Calculated properties

V4CrSi3 [#140]; DFT-PBEsol; volume: 12.4 Å³ per atom
beta-molybdenum digermanide [#139], -0.8% [110] uniaxial strain; DFT-r2SCAN; volume: 15.0 Å³ per atom; vs experimental value: unstrained MoGe2 (Pnma): volume = 15.65 Å³/atom (diffraction)
AuAgPd2In2 [#156], +2% isotropic strain within the (0001) plane; DFT-r2SCAN; volume: 18.0 Å³ per atom
YSc4N5 [#166], -1% [1-100] uniaxial strain; DFT-PBEsol; volume: 11.7 Å³ per atom
C14H24N2NiO15P4 [#15], at a pressure of 1 GPa; rVV10; volume: 9.0 Å³ per atom; vs experimental value: C14H24N2NiO15P4 (C2/c) at ambient pressure: volume = 9.56 Å³/atom (293 K, diffraction)
titanium [#225]; DFT-r2SCAN; volume: 17.4 Å³ per atom; vs experimental value: Ti (P63/mmc): volume = 17.64 Å³/atom (diffraction)
Sr2LuRuO6 [#123]; DFT-r2SCAN (remark: not the ground state); volume: 13.8 Å³ per atom; vs experimental value: Sr2LuRuO6 (P21/c): volume = 13.36 Å³/atom (diffraction)
SrNi2Ga2 [#70]; DFT-r2SCAN; volume: 18.6 Å³ per atom